DFT results

| crystal | symmetry | system | functional | calculated band gap [eV] | experiment |
|---|---|---|---|---|---|
| titanium orthosilicate | I4̄m2, #119 | +2.4% [110] uniaxial strain | GW (G0W0@PBE) | 4.05 | - |
| PdHg₂ | P4/mmm, #123 | - | DFT-LDA | 0.00 | - |
| Li8SnO6 | R-3 | - | HSE06@PBE | 5.81 | - |
| zinc-blende ZnS | - | - | HSE03 | 3.24 | band gap = 3.68 eV (cubic, 298 K) |
| B3 beryllium selenide | - | -1.5% [111] uniaxial strain | HSE06@PBE | 3.32 | unstrained BeSe (adamantine, F-43m): band gap = 4.3 eV (300 K) |
| Heusler ScCu₂Ga | Fm3̄m, #225 | - | r²SCAN | 0.00 | - |
| hexagonal nickel monoantimonide | - | +3% [0001] uniaxial strain | DFT-LDA | 0.00 | - |
| cubic boron monoarsenide | F4̄3m, #216 | +3% biaxial strain in (001), no Poisson relaxation | GW (G0W0@PBE) | 1.35 | unstrained BAs (zincblende, F-43m): band gap = 1.82 eV |
| AlB2-type MgB2 | P6/mmm | -2.4% biaxial strain in the (11-20) plane | GGA-PBE | 0.00 | unstrained MgB2 (P6/mmm): band gap = 0 eV (a metal, no gap) |
| boron nitride | F4̄3m, #216 | 4 GPa | GGA-PBE | 4.48 | BN (cubic (zincblende), F-43m) at ambient pressure: band gap = 6.0 eV (indirect) |
| zinc(II) selenide | - | +2% [111] uniaxial strain | GGA-PBE | 1.13 | unstrained ZnSe (zincblende, F-43m): band gap = 2.7 eV (298 K) |
| Sc2PC2 | I4/mmm | on the lattice of Sc2BC2 | r²SCAN | 0.00 | - |
| HfWMoC₃ | P3m1, #156 | - | GGA-PBEsol | 0.00 | - |
| Ti₂TaC₂N | P3̄m1, #164 | - | GGA-PBEsol | 0.00 | - |
| spinel ZnGa2O4 | Fd-3m | - | HSE06@PBE | 4.30 | - |
| rock-salt barium sulphide | - | - | GW (G0W0@PBEsol) | 3.41 | band gap = 3.8 eV (rock salt) |